Simulation summary

## PtPdGe2 (space group Pmn21), at 7.5 GPa
optB88-vdW results
density of electronic states g(E) within roughly 0.2 eV on either side of the Fermi level: 0.256 states/eV per atom

## Pb2SnSe3 (space group Pmmm), at 1.5 GPa
GGA-PBEsol results
length of lattice vector a: 3.641 Å
b: 7.291 Å
lattice parameter c: 10.94 Å
crystal density: 8.805 g/cm3
average nearest-neighbour interatomic distance: 3.134 Å
smallest first-neighbour distance of lead: 3.145 Å

## LiCuS (space group P-42m)
GGA-PBEsol results
remark: doubtful
static relative permittivity: 14.4

## Ni2PtCoSi4 (space group Pm, no. 6), -1% axial strain in the [001] direction
SevenNet-l3i5 (machine-learned potential) results
elastic strain energy: 0.309 meV/atom
axial stress under uniaxial loading (tensile positive): -0.787 GPa

## LiRuZn2 (space group Fm-3m)
GGA-PBE results
crystal density: 7.245 g/cm3
average nearest-neighbour interatomic distance: 2.610 Å
length of lattice vector a: 6.027 Å
average Zn-site bond length (8 nearest neighbors): 2.610 Å

## ordered Ge1.5Si1.5N4 (space group P31c, no. 159)
r²SCAN results
length of lattice vector a: 7.957 Å
lattice parameter c: 5.785 Å
crystal density: 4.336 g/cm3
average nearest-neighbour interatomic distance: 1.760 Å

## rocksalt lead telluride (space group Fm-3m, no. 225), -1.2% axial strain in the [001] direction
PBE0@PBE results
calculated band-gap energy: 1.53 eV
measured: unstrained PbTe (Fm-3m): band gap 0.29 eV (bulk)

## NbCuO3 (space group R-3c, no. 167), under biaxial strain of -1% in the (0001) plane
GGA-PBE results
mean atomic volume: 11.2 Å3/atom
measured: unstrained NbCuO3 (C2/m): volume 13.54 Å³/atom (diffraction)

## 1T-platinum diselenide
PBE+D3(BJ) results
ρλ product along [001]: 31.55 10⁻¹⁶ Ω m²

## Y2Se3 (yttrium(III) selenide) (space group R-3m, no. 166)
LDA results
polycrystalline shear modulus in the Voigt-Reuss-Hill approximation: 17.71 GPa
VRH-averaged elastic modulus E: 45.43 GPa
elastic stiffness c11: 94.85 GPa
elastic stiffness c12: 25.29 GPa
elastic stiffness c13: 14.52 GPa

## ordered Al0.5InGa0.5S3 (space group R3, no. 146)
HSE06@PBE results
calculated direct band gap: 2.035 eV

## SiGe (space group P3m1)
AM05 results
mean atomic volume: 21.5 Å3/atom